Computed values

* Ac₂Lu₂S₅Te (Amm2): r²SCAN volume 26.4 Å³/atom
* CaMoB4 (P6/mmm): r2SCAN-L volume 10.0 Å³/atom
* Zr₂Se (zirconium selenide) (Cmcm): GFN1-xTB (tight binding) (remark: doubtful: it relaxed to a cell whose proportions differ from the given one's by over 8%) volume 26.8 Å³/atom; vs measured: Zr2Se (Pnnm): volume = 19.98 Å³/atom (diffraction)
* ordered In₀.₈Al₀.₂Sb (I4̄m2): PBEsol+D3(BJ) volume 32.8 Å³/atom